{"compound": "Mo2Ag2Cu", "space_group": "I4mm", "system": "under 12 GPa pressure", "method": "HSE12s+SOC", "calculated VBM–CBM gap [eV]": 0.00}
{"compound": "K2CaZnSTe2", "space_group": "Cm", "method": "DD-r²SCANH", "calculated VBM–CBM gap [eV]": 3.66}
{"compound": "PbGe", "space_group": "Imm2", "system": "lattice fixed to that of SnGe", "method": "optB88-vdW", "calculated VBM–CBM gap [eV]": 0.00}
{"compound": "LaYAgZn", "space_group": "F-43m", "method": "PBEsol+SOC", "calculated VBM–CBM gap [eV]": 0.00}
{"compound": "CaTe", "space_group": "P63/mmc", "system": "+0.5% uniaxial strain along [1-100]", "method": "DFT (PBEsol)", "calculated VBM–CBM gap [eV]": 1.45, "experiment": "unstrained CaTe (Fm-3m): optical gap = 4.1 eV"}
{"compound": "Cd2PCl2", "space_group": "C2/m", "method": "hybrid DFT (HSE06)", "calculated VBM–CBM gap [eV]": 2.80}
{"compound": "Ti2Se", "space_group": "P63/mmc", "system": "-2.4% biaxial strain in the (0001) plane", "method": "LAK", "calculated VBM–CBM gap [eV]": 0.00}
{"compound": "Y3Ni2O6", "space_group": "I4/mmm", "method": "hybrid DFT (HSE06)", "calculated VBM–CBM gap [eV]": 0.00}
{"compound": "tin monoselenide (SnSe)", "space_group": "P3m1", "system": "+2.4% biaxial strain in (0001), no Poisson relaxation", "method": "LAK", "calculated VBM–CBM gap [eV]": 0.36, "experiment": "unstrained SnSe (orthorhombic GeS type, Pnma): band gap = 0.9 eV"}
{"compound": "Mg4TeSe3", "space_group": "Pm-3m", "method": "hybrid DFT (HSE06)", "calculated VBM–CBM gap [eV]": 2.00}
{"compound": "Sc3CuO6", "space_group": "P-1", "method": "M06-2X", "calculated VBM–CBM gap [eV]": 5.50}
{"compound": "HfRu2In", "space_group": "P4/mmm", "method": "rSCAN", "calculated VBM–CBM gap [eV]": 0.00}
{"compound": "RbSnInBr4Cl2", "space_group": "C2", "system": "biaxial ε∥ = -2.4%, (001) plane", "method": "r²SCANh", "calculated VBM–CBM gap [eV]": 3.03}
{"compound": "Co4HfNbSi4", "space_group": "Cmmm", "system": "+2.4% [100] uniaxial strain", "method": "rSCAN", "calculated VBM–CBM gap [eV]": 0.00}
{"compound": "SrZn2GaSn", "space_group": "Imm2", "method": "DFT (r2SCAN)", "calculated VBM–CBM gap [eV]": 0.00}
{"compound": "BaSrI3Cl", "space_group": "R3m", "method": "DFT (PBEsol)", "calculated VBM–CBM gap [eV]": 3.70}